First-principles data

Measurements on GaSe (P63/mmc) find a band gap of 2.0 eV. Calculations on β-GaSe (P63/mmc) with GW (G0W0 from PBEsol) yield a computed band gap of 1.63 eV. Calculations on PdLiSi₂ (#63) (in the unit cell of LiNiSi₂) with DFT-PBE yield a computed band gap of 0.00 eV. With vdW-DF-cx, we obtain for AuAgF₄ (#140) (biaxial ε∥ = -1%, (001) plane) a computed band gap of 0.59 eV. With LAK, we obtain for TaSbO₅ (#107) a computed band gap of 2.48 eV. In the lab, Be (P63/mmc) at ambient pressure shows a band gap of 0 eV (a metal, no gap). With DFT (LDA), we obtain for Be (#194) (at 16 gigapascals) a computed band gap of 0.00 eV. As measured, In0.5Al0.5P (zincblende random alloy, F-43m) has a smallest direct gap of 2.6 eV (film, low-temperature optical absorption). With r2SCAN+rVV10, we obtain for AlInP₂ (#115) (+0.5% axial strain in the [001] direction) a computed band gap of 1.83 eV. In experiments on PbSe (Fm-3m), the band gap is 0.27 eV (halite). Calculations on rock-salt PbSe (Fm-3m) with GW (G0W0 from LDA) yield a computed band gap of 0.60 eV. With PBE0@PBE, we obtain for Sn₃GeO₄ (#8) a computed band gap of 2.81 eV. As measured, unstrained BN (cubic, F-43m) has a band gap of 6.2 eV (indirect). Calculations on c-BN (biaxial ε∥ = +3%, (111) plane) with B3LYP yield a computed band gap of 6.39 eV. Calculations on LiPbLaHf3O9 (P3m1) with DFT-PBE yield a computed band gap of 3.64 eV. Calculations on AlGaIn₂O₆ (#146) (+3% (112̄0) biaxial strain, out-of-plane dimension fixed) with HSE06@PBE yield a computed band gap of 3.22 eV. In experiments on unstrained SiO2 (amorphous, fused silica), the band gap is 9.0 eV (298 K). With PBE+D3(BJ), we obtain for SiO₂ (#180) (biaxial ε∥ = -3%, (112̄0) plane) a computed band gap of 5.63 eV. With hybrid DFT (HSE06), we obtain for ZrTiS4 (P-3m1) (-1.2% biaxial strain in the (0001) plane) (remark: doubtful: the step to a band edge, which was taken from another method's bands, may not hold here) a computed band gap of 0.72 eV. With vdW-DF2, we obtain for Ga₃Sc₂AlN₆ (#156) (-2% axial strain in the [0001] direction) a computed band gap of 1.45 eV. Calculations on Pd₃Rb₂Se₄ (#70) with DFT-PBE yield a computed band gap of 0.91 eV. With DFT-PBEsol, we obtain for Cu₂Pd (#164) a computed band gap of 0.00 eV. With DFT (r2SCAN), we obtain for Ti₂N₂Se (#36) a computed band gap of 1.09 eV. In experiments on MgSiN2 (Pna21), the band gap is 5.6 eV (X-ray emission and absorption). Calculations on chalcopyrite MgSiN₂ with HSE06@PBE yield a computed band gap of 4.79 eV. Measurements on WSi2 (hexagonal, P6222) find a band gap of 0.4 eV (film, from temperature dependence of resistivity, resistivity versus temperature). With HSEsol, we obtain for C40 WSi₂ a computed band gap of 0.48 eV. With DFT (LDA), we obtain for PtZrSi₂ (#51) (in the unit cell of TiPtSi₂) a computed band gap of 0.00 eV. With DFT-PBEsol, we obtain for CuIr₂ (#225) a computed band gap of 0.00 eV. With HSE06@PBE, we obtain for SnF4 (I4/mmm) a computed band gap of 5.53 eV. With DFT-PBEsol, we obtain for CrMoW₂C₄ (#25) (biaxial ε∥ = -0.5%, (001) plane) a computed band gap of 0.00 eV. Experimentally, ZnSe (P63mc) has a band gap of 2.8 eV (wurtzite). Calculations on 2H-ZnSe with PBE0@PBE yield a computed band gap of 3.21 eV.